## Ge₂SeTe [No. 8]
r²SCAN results
volume: 26 A^3/atom

## BaCu2As2 [I4/mmm]
GGA-PBEsol results
density of states within about 0.2 eV of the Fermi energy: 0.442 states/eV per atom

## cubic antiperovskite Ca₃GeO
GGA-PBEsol results
remark: doubtful
polycrystalline shear modulus in the Voigt-Reuss-Hill approximation: 51.79 GPa
VRH-averaged elastic modulus E: 122.1 GPa
C11: 131.3 GPa
C12: 29.29 GPa
C44: 52.31 GPa
Poisson's ratio (Hill): 0.179

## NbTi3C4 [Pmmm], B substituting for C (site 2 of 3), 25% B
GGA-PBE results
density of states within about 0.4 eV of the Fermi energy: 0.185 states/eV per atom

## Ga₃InTe₄ [No. 156], arsenic substitutional on tellurium (AsTe) (site 1 of 4), 6.25% As
PBEsol+D3(BJ) results
remark: doubtful
net spin magnetic moment per cell: 0.000 μ_B
maximum spin magnetic moment on a single atom: 0.000 μ_B

## TiO₂, (110) surface slab, about 13 Å thick, with Se for the outermost O
GGA-PBE results
ionisation energy: 5.5 eV

## Sn₄Pt [No. 68]
GGA-PBE results
volume: 25 A^3/atom
experiment: volume 23.39 Å³/atom (diffraction)

## (1 1 0) chalcopyrite AlCuS₂ surface, 3.8 Å film
GGA-PBE results
ionisation energy: 5.9 eV

## (1 0 0) MoTiSi₂ surface [No. 31], 5.9 Å film
GGA-PBE results
remark: doubtful: it includes the strain energy of another functional's geometry
E_surf: 1.9 J/m2

## BiSb₃Se₂Te₄ [No. 1], neutral missing tellurium atom (VTe) (site 1 of 4), 30-atom cell, from the pure elements
LDA results
remark: doubtful: it includes the strain energy of another functional's geometry
defect formation enthalpy ΔH_f: 1.5 eV

## (11-20) HfSiC₂ surface [No. 160], 5.0 Å film
GGA-PBE results
remark: doubtful: the gap is so narrow that the bands may be crossed or inverted
theoretical direct gap E_g,dir: 0.070 eV

## Al₂Ga₂PdGe [No. 160], neutral gallium-on-aluminum antisite (GaAl) (10-fold site), 24-atom cell
GGA-PBEsol results
density of states within about 0.4 eV of the Fermi energy: 0.325 states/eV per atom

## Li₃As [No. 225], neutral missing lithium atom (VLi) (next to 8 Li), 64-atom cell, Li-rich
PW91 results
remark: doubtful: it includes the strain energy of another functional's geometry
defect formation enthalpy ΔH_f: 0.8 eV

## NbWSe3Te [P3m1], Ta substituting for Nb, 1 in 4
rev-vdW-DF2 results
remark: doubtful: the average over energy may be far from the value at the Fermi level itself, and can even change the other way
density of states within about 0.4 eV of the Fermi energy: 0.451 states/eV per atom

## YN, (001) film, about 15 Å thick, with Ti for the outermost Y
LDA results
density of states within about 0.2 eV of the Fermi energy: 0.313 states/eV per atom

## PbMg [No. 51]
GGA-PBE results
volume: 27 A^3/atom